First-principles data

With GFN1-xTB (tight binding), we obtain for SnGe4Si in Imm2 a Θ$_{D}$ (elastic) of 277.5 K.
Calculations on Cs2Li4BiSb in Pmm2 with HSEsol+SOC yield a Θ$_{D}$ (elastic) of 165.2 K.
With SG4, we obtain for LaHfIr$_{2}$ intermetallic in P4/mmm, no. 123 a Θ$_{D}$ (elastic) of 222.7 K.
Calculations on Ru$_{3}$RhAl$_{4}$ intermetallic in Cmmm, no. 65 with DFT (PBEsol) yield a Θ$_{D}$ (elastic) of 532.4 K.
With DFT (PBEsol), we obtain for AgIO$_{2}$Sr$_{2}$ in R$\bar{3}$m, no. 166 a Θ$_{D}$ (elastic) of 220.0 K.
With PBEsol+SOC, we obtain for Br$_{2}$ClRb$_{3}$ in P$\bar{3}$m1, no. 164 a Θ$_{D}$ (elastic) of 147.9 K.
With DFT (PBEsol), we obtain for Zr$_{2}$ZnGa intermetallic in P4/mmm, no. 123 a Θ$_{D}$ (elastic) of 311.2 K.
With DFT (PBEsol), we obtain for LiLaSn$_{2}$O$_{6}$ (lithium lanthanum tin oxide) in R3, no. 146 a Θ$_{D}$ (elastic) of 453.8 K.
With DFT (PBEsol), we obtain for BeHSbSr in P3m1, no. 156 a Θ$_{D}$ (elastic) of 365.8 K.
Calculations on AlCdPS in R3m, no. 160 with DFT (PBEsol) yield a Θ$_{D}$ (elastic) of 338.7 K.
In experiments on HfO2 (P21/c) at ambient pressure, the Debye temperature is 484 K (polycrystal, from elastic constants, from sonic-resonance elastic moduli). Calculations on monoclinic hafnium dioxide (under an applied pressure of 6 GPa) with DFT (PBEsol) yield a Θ$_{D}$ (elastic) of 478.1 K.
With DFT (PBEsol), we obtain for MgScTi intermetallic in P3m1, no. 156 a Θ$_{D}$ (elastic) of 389.9 K.